Simulation summary

| compound | symmetry | method | remark | result | expt. |
|---|---|---|---|---|---|
| C<sub>34</sub>H<sub>44</sub> | P-1 | r²SCAN+rVV10 | doubtful: the cell isn't fully relaxed | volume 8 Å³ per atom | volume = 8.63 Å³/atom (223 K, diffraction) |
| Sn<sub>4</sub>PbAs<sub>2</sub> | P1 | DFT-HSE06 | - | formation energy 0.0 eV per atom | - |